Compound & Symmetry & Case & Functional & Volume [Å³/atom] & expt. \\
\hline
TaLuS₂ & P6̄m2 & - & r²SCAN+SOC & 20.9 & - \\
ZnO & F-43m & -3% uniaxial strain along [111] & PBEsol+D3(BJ) & 11.5 & unstrained ZnO (P63mc): volume 11.90 Å³/atom (293 K, diffraction) \\
SnSi5 & I-4m2 & +1.5% biaxial strain in the (001) plane & GFN1-xTB (tight binding) & 23.7 & - \\
TiNbCP & P4/mmm & - & GGA-PBE & 13.4 & - \\
LaCu₂ & P6/mmm & [0001] axis strained uniaxially by +1.6% & r²SCAN & 20.8 & unstrained LaCu2 (P6/mmm): volume 20.81 Å³/atom (diffraction) \\
NiAs-type VP & P63/mmc & - & r²SCAN & 13.3 & volume 13.62 Å³/atom (diffraction) \\
Pt & Fm-3m & - & GFN1-xTB (tight binding) & 17.3 & volume 15.08 Å³/atom (diffraction) \\
Ag & Fm-3m & - & PET-MAD-S 1.6 (machine-learned potential) & 17.5 & volume 17.05 Å³/atom (293 K, diffraction) \\
In₂AlAsSb₂ & I4̄m2 & - & PET-OMat-S (machine-learned potential) & 32.0 & - \\
LaAg₃B₂ & P6/mmm & - & PET-MAD-S 1.6 (machine-learned potential) & 15.9 & - \\
AlB2-type YB₂ & - & under 8 GPa pressure & GGA-PBEsol & 11.3 & YB2 (P6/mmm) at ambient pressure: volume 11.98 Å³/atom (diffraction) \\
NaCl-type ZrP & - & - & r²SCAN & 18.5 & volume 18.30 Å³/atom (diffraction) \\
RuAg & R3̄m & - & MACE-MPA-0 (machine-learned potential) & 15.6 & - \\
MgAg₂In & Fm3̄m & - & vdW-DF-C09 & 18.5 & - \\
zinc-blende BeS & F-43m & - & GGA-PBEsol & 14.2 & - \\
AgAuI₂ & I4/mcm & - & PET-OMat-S (machine-learned potential) & 28.5 & - \\